{"compound": "bcc gold", "lab value": "Au (Fm-3m): volume 16.88 Å³/atom (293 K, diffraction)", "method": "MACE-MPA-0 (machine-learned potential)", "cell volume per atom [Å^3/atom]": 18.2}
{"compound": "VO2(B)", "space_group": "C2/m", "lab value": "volume 11.42 Å³/atom (diffraction)", "method": "PET-OMat-S (machine-learned potential)", "cell volume per atom [Å^3/atom]": 12.0}
{"compound": "BaYAs", "space_group": "I4/mmm", "method": "DFT (PBE)", "cell volume per atom [Å^3/atom]": 28.7}
{"compound": "nickel gallium antimonide Ni3Ga2Sb2", "space_group": "C2/m, no. 12", "method": "MACE-MPA-0 (machine-learned potential)", "cell volume per atom [Å^3/atom]": 17.2}
{"compound": "YSc2AlO6", "space_group": "R3", "method": "r2SCAN+rVV10", "cell volume per atom [Å^3/atom]": 11.4}
{"compound": "potassium copper niobium oxide KCuNb2O6", "space_group": "R32, no. 155", "method": "SevenNet-0 (machine-learned potential)", "cell volume per atom [Å^3/atom]": 12.4}
{"compound": "magnesium zinc sulfide Mg2Zn3S5", "space_group": "R3m, no. 160", "method": "PET-MAD-S 1.6 (machine-learned potential)", "cell volume per atom [Å^3/atom]": 20.8}
{"compound": "zinc metastannate (ZnSnO3)", "space_group": "C2/m, no. 12", "method": "MACE-MPA-0+D3(BJ) (machine-learned potential)", "cell volume per atom [Å^3/atom]": 12.5}
{"compound": "Au4N3Br2Cl", "space_group": "C2, no. 5", "method": "DFT (PBE)", "cell volume per atom [Å^3/atom]": 20.8}
{"compound": "Cd2SeS", "space_group": "P-4m2", "method": "DFT (PBEsol)", "cell volume per atom [Å^3/atom]": 26.5}
{"compound": "Mg2Be4PN3", "space_group": "Cm, no. 8", "method": "PET-OMAD-S (machine-learned potential)", "cell volume per atom [Å^3/atom]": 9.5}
{"compound": "Al4PAs2Sb", "space_group": "Cm, no. 8", "method": "DFT (PBEsol)", "cell volume per atom [Å^3/atom]": 23.7}
{"compound": "Ni2CdPb", "space_group": "P-6m2", "method": "PET-OMat-S (machine-learned potential)", "cell volume per atom [Å^3/atom]": 18.1}
{"compound": "C14 Laves phase CaLi2", "space_group": "P63/mmc, no. 194", "lab value": "volume 28.97 Å³/atom (diffraction)", "method": "DFT (PBEsol)", "cell volume per atom [Å^3/atom]": 27.1}
{"compound": "bismuth phosphate (BiPO4)", "space_group": "Cmcm, no. 63", "lab value": "BiPO4 (P21/m): volume 13.44 Å³/atom (diffraction)", "method": "DFT (PBEsol)", "cell volume per atom [Å^3/atom]": 13.3}
{"compound": "NaCl-type magnesium selenide", "method": "DFT (PBE)", "cell volume per atom [Å^3/atom]": 20.8}